Calculated properties

Ba5InAl5 (space group P-6m2), Sn substituting for Al (4-fold site), 1 in 15; DFT (PBEsol); substitutional energy: -0.64 eV
Sr₃In₈Sn₃ (space group C2/m, monoclinic); SOGGA; N(E) within ~0.4 eV of EF: 0.400 states/eV per atom
K₂Hg₂SO₃Cl₄ (space group P2₁/m, monoclinic), neutral S-on-Hg antisite (S_Hg) (next to 2 Cl), 24 atoms per supercell; DFT-LDA (remark: doubtful: the moment doesn't fit the electron count, so bands are partly filled on this k-mesh); total magnetization of the cell: 1.5 μB; largest local spin magnetic moment μ_spin: 0.989 μB
YAlSi, film with its surfaces parallel to the (110) planes, ~7 Å thick, indexed on the ordered crystal's axes, outermost Al replaced by Ga; HSE06 hybrid DFT; calculated bandgap energy: 0.00 eV
LaAuAs (space group P3m1); r²SCAN+SOC; N(E) within ~0.4 eV of EF: 0.487 states/eV per atom
Ge3Si3N8 (space group Cc); r2SCAN meta-GGA; calculated widest band gap in the vicinity of the Fermi level: 3.880 eV; calculated E_LUMO − E_HOMO: 3.880 eV
Ru₂Rh₃CoAl₆ (space group I4/mmm, tetragonal), neutral Co-on-Rh antisite (Co_Rh) (site 1 of 2), 24 atoms per supercell; r2SCAN meta-GGA; mean radial displacement of the defect's first coordination shell (positive outward): -0.036 Å; largest displacement magnitude among host-lattice atoms: 0.041 Å
ZnCdSn₂O₆ (space group R32, rhombohedral); MACE-MPA-0 (machine-learned potential); Hill shear modulus: 69.12 GPa; E_VRH: 181.1 GPa; highest Gamma-point phonon wavenumber of the calculated cell: 681.8 cm⁻¹; VRH Poisson's ratio: 0.310; aggregate compressional wave velocity VP: 6.040 km/s; transverse elastic wave velocity in the polycrystal: 3.169 km/s
Ba₄Au₃Al (space group Pmm2, orthorhombic), neutral Al-on-Au antisite (Al_Au) (site 2 of 3), 32 atoms per supercell; r2SCAN meta-GGA; N(E) within ~0.4 eV of EF: 0.790 states/eV per atom
VPt₁₂Au₃ (space group P4/mmm, tetragonal), neutral Pt vacancy (Vac_Pt) (site 1 of 5), 32 atoms per supercell; HSE06 hybrid DFT; N(E) within ~0.4 eV of EF: 0.740 states/eV per atom
NaLiTi₂Ir₂Sn₂ (space group P4̄m2, tetragonal); HSE06 hybrid DFT; mean atomic volume: 15.9 Å^3/atom
Sr₂TeBr₂ (space group P3̄m1, trigonal), (112̄0) surface plane, 4.7-Å-thick slab; WC; E_vac − E_CBM: 2.29 eV
Tl₂O₂ClBr (space group Pmm2, orthorhombic); SevenNet-0+D3(BJ) (machine-learned potential); formation energy: -0.77 eV atom⁻¹
Pb2CdSSe2 (space group Imm2), (010) surface, 8.9 Å film; HSE06 hybrid DFT; calculated minimum direct band gap: 1.402 eV
GeSi₄C (space group Imm2, orthorhombic), neutral C vacancy (V_C), 30 atoms per supercell; r2SCAN meta-GGA; N(E) within ~0.4 eV of EF: 0.164 states/eV per atom
MgV₂O₄ (space group I4₁/amd, tetragonal), Al dopant on a Mg site (Al_Mg), on 1 of 4 sublattice sites; r2SCAN meta-GGA (remark: not the ground state); lattice parameter along the a axis: 5.935 Å; c: 8.333 Å; average distance from the dopant site to its 4 nearest neighbors: 1.794 Å; volume change per atom: -0.642 %
Ba₂Pt₃ (space group C2/c, monoclinic), neutral interstitial Pt (Ptᵢ), 30 atoms per supercell; r2SCAN meta-GGA; largest displacement magnitude among host-lattice atoms: 0.455 Å
MnNi₃Ga₂ (space group P3̄m1, trigonal), (101̄0) surface plane, 10.5-Å-thick slab; r2SCAN meta-GGA; average nearest-neighbor distance: 2.425 Å; film thickness measured between the outermost atomic centers: 9.391 Å; shortest interatomic contact: 2.316 Å
PbCd3SnTe5 (space group Cm); r2SCAN meta-GGA; mean atomic volume: 30.2 Å^3/atom
Ba₂Mg₆Ge₃ (space group P31m, trigonal), neutral N in an interstitial position (Nᵢ), 33-atom supercell, referenced to the pure elements; optB86b-vdW (remark: doubtful: it includes the strain energy of another functional's geometry); E_f: -1.41 eV
BaV₂F₆ (space group P3̄1m, trigonal); CHGNet 0.3.0 (machine-learned potential) (remark: not the ground state); mean atomic volume: 17.0 Å^3/atom
Mg₇Zn₂Al₂ (space group C2/m, monoclinic), (100) surface plane, 10.6-Å-thick slab; r²SCAN-L (remark: doubtful: it includes the strain energy of another functional's geometry); surface energy σ: 0.80 J/m^2
Mg₅Rh₆Bi, film with its surfaces parallel to the (010) planes, ~13 Å thick ({110} of the parent cubic lattice); DFT-LDA; N(E) within ~0.2 eV of EF: 0.470 states/eV per atom
chalcopyrite silver gallium selenide, Mo dopant on a Ga site (Mo_Ga), on 1 of 10 sublattice sites; vdW-DF2 (remark: doubtful: the moment doesn't fit the electron count, so bands are partly filled on this k-mesh); calculated widest band gap in the vicinity of the Fermi level: 0.448 eV; calculated E_LUMO − E_HOMO: 0.000 eV [experimental value: undoped AgGaSe2 (I-42d): band gap 1.79 eV (single crystal, 80 K, optical absorption edge)]